crystal; symmetry; case; theory; remark; result; expt.
F; P6_3/m, hexagonal; under 1 GPa; r2SCAN+D3(BJ); without LO-TO splitting; highest zone-center phonon frequency 1041 cm⁻¹; -
RbNbSe3; Cmc21; -; PBEsol; -; volume 27.4 Å³ per atom; -
MoTa2Se4Te2; P3m1, trigonal; -3.6% [11-20] uniaxial strain, lateral dimensions fixed; optB88-vdW; -; density of states within about 0.2 eV of the Fermi level 0.669 states/eV per atom; -
SnCsCl3; I4/mcm, tetragonal; -; LDA; -; lowest optical phonon at the zone centre (negative if imaginary) -29.40 cm⁻¹; -
AgSrO2; C2/m, monoclinic; -; r²SCAN; -; "density 6.127 g/cm³; mean distance to the nearest neighbour 2.172 Å; lattice constant a 7.231 Å; lattice constant b 9.510 Å; lattice constant c 3.587 Å; β of the conventional cell 90.76 °"; -
L21 AlNi2Mn; -; -; MACE-MPA-0 (machine-learned potential); -; formation energy -0.43 eV per atom; AlNi2Mn (alloy, Pm-3m): formation enthalpy = -128 kJ/mol (high-temperature direct reaction calorimetry)
Sn2Rh3Ca; P6mm, hexagonal; -; HSE06; -; calculated band gap 0.00 eV; -
ZnTiZr2; P4_2/mmc, tetragonal; at the lattice parameters of Zr2TiAu; LDA; -; calculated band gap 0.00 eV; -
ordered GaP0.5Sb0.5; R3m, rhombohedral; uniaxial [0001] strain of +1.2%; r2SCAN+SOC; -; calculated band gap 0.00 eV; -
HgPb2MgTe4; Pm, monoclinic; -; PBEsol; -; calculated smallest direct gap 0.460 eV; -
ZrAg2RbKTe4; P2, monoclinic; -; r²SCAN; -; hole mass (harmonic mean over directions) 0.692 m_e; -
In4Br3Cl; Cm; -; PBEsol; -; "mean distance from Cl to its 5 nearest neighbours 3.126 Å; mean distance from Br to its 5 nearest neighbours 3.156 Å"; -
AlIn5As6; P3m1, trigonal; uniaxial [1-100] strain of -2.25%; PBEsol; -; calculated band gap 0.00 eV; -
rock-salt GaTe; Fm-3m; +6.75% shear strain between [001] and [110]; PBEsol; -; calculated band gap 0.00 eV; unstrained GaTe (layered, C2/m): band gap = 1.66 eV (300 K)
zinc-blende InP; F-43m, cubic; -; HSEsol; -; calculated band gap 1.46 eV; band gap = 1.35 eV (300 K)
ZnCd4STe4; R3m, rhombohedral; -; PBEsol; without LO-TO splitting; highest zone-center phonon frequency 268 cm⁻¹; -